First-principles data

We ran r2SCAN on γ-MgH2 (-0.8% uniaxial strain along [010]) and found that its calculated band gap is 4.24 eV.

When Hf3FeCo2 [P-3m1] (+6.75% shear strain between [11-20] and [1-100]) is calculated with PBEsol, the calculated band gap is 0.00 eV.

We ran r2SCAN on RuCuAl3 [I4mm] (+6.75% shear strain between [110] and [001]) and found that its calculated band gap is 0.00 eV.

When HfTi2Se6 [C2/m] (-1.6% biaxial strain in the (001) plane) is calculated with HSE06 (remark: doubtful), the calculated band gap is 0.42 eV.

When Cd4Zn4Se7Te [Pmm2] is calculated with HSE06, the calculated band gap is 1.60 eV.

When Bi2O2Te [I4/mmm] is calculated with PBEsol, the calculated band gap is 0.00 eV.

We ran HSE06 on CuBeSe2 [I-42d] (+1% uniaxial strain along [110]) and found that its calculated band gap is 0.00 eV.

When BaSrTi2O6 [P4/mmm] (on the lattice of BaSrZr2O6) is calculated with r2SCAN+rVV10, the calculated band gap is 1.80 eV. In the lab, BaSrTi2O6 (alloy, Pm-3m) shows a band gap of 3.46 eV (film, optical absorption edge).

When rock-salt YN [Fm-3m] is calculated with HSE06, the calculated band gap is 1.09 eV. When it is measured, the band gap is 1.5 eV.

We ran GW (G₀W₀@PBEsol) on Na2MgCdF6 [R3] and found that its calculated band gap is 8.00 eV.

We ran HSE06 on Ba2AlGaSn2H2 [P3m1] (+2.25% uniaxial strain along [0001]) and found that its calculated band gap is 0.97 eV.

When AgAuPbO2 [C2/c] is calculated with PBE0, the calculated band gap is 2.36 eV.